Computed values

With optB88-vdW, we obtain for 1T-hafnium(IV) selenide (P-3m1) (remark: without LO-TO splitting) a highest Γ-point phonon frequency of 220 cm-1. Calculations on calcium disilicide (CaSi₂) (P4₁32) with DFT-PBE (remark: without LO-TO splitting) yield a highest Γ-point phonon frequency of 442 cm-1. As measured, CaSi2 (layered Zintl phase, R-3m) has a highest zone-centre phonon of 415 cm⁻¹ (powder, Raman spectroscopy).